{"compound": "wurtzite CdTe", "space_group": "P6_3mc, hexagonal", "system": "8 GPa", "experiment": "CdTe (F-43m) at ambient pressure: volume 34.01 Å³/atom (diffraction)", "method": "Stillinger-Weber (force field)", "atomic volume [Å3/atom]": 28}
{"compound": "Mg2MnI6", "space_group": "C2/m", "method": "DSH", "largest local spin magnetic moment μ_spin [μ_B]": 4.802}
{"compound": "Sn2Cd2P3Sb", "space_group": "C2, monoclinic", "method": "mBJ", "electron effective mass [m₀]": 0.08}
{"compound": "Sc2HgSeTe3", "space_group": "P1, triclinic", "method": "r2SCAN", "E_form [eV per atom]": -1.0}
{"compound": "LaHfNbO6 (lanthanum hafnium niobium oxide)", "space_group": "P-31c, trigonal", "system": "biaxially strained by -0.5% in the (0001) plane", "method": "r2SCAN+D3(BJ)-ATM", "lowest optical phonon frequency at Γ (imaginary shown as negative) [cm^-1]": 66.14, "mean electronic dielectric constant ε_∞": 4.313, "zero-frequency electronic refractive index (directional average)": 2.077, "signed birefringence (n_ε − n_ω)": -0.172}
{"compound": "Ta2Mo3Ni", "space_group": "R-3m", "method": "PET-OMat-S (machine-learned potential)", "K_0 [GPa]": 214}
{"compound": "AgMgAsO4", "space_group": "Cmcm, orthorhombic", "method": "r2SCAN", "E_form [eV per atom]": -1.6}
{"compound": "W-Ru-Cu compound WRuCu2", "space_group": "Cmcm, orthorhombic", "method": "r2SCAN", "E_form [eV per atom]": 0.2}
{"compound": "CuPt4", "space_group": "I4/m", "system": "-0.8% biaxial strain in the (001) plane", "method": "MEAM (force field)", "remark": "without LO-TO splitting", "ω_max(Γ) [cm^-1]": 175}
{"compound": "ZnCd6S2Se5", "space_group": "R3m, rhombohedral", "method": "PBE0", "calculated direct gap E_g,dir [eV]": 2.224}
{"compound": "Al2NP", "space_group": "Pmc21", "method": "HSE06", "calculated direct gap E_g,dir [eV]": 1.557, "hole effective mass (harmonic mean over directions) [m₀]": 0.437}
{"compound": "Mg2Zn3Se5 (magnesium zinc selenide)", "space_group": "R3m, rhombohedral", "method": "rSCAN", "remark": "doubtful: it includes the strain energy of another functional's geometry", "E_form [eV per atom]": -1.1}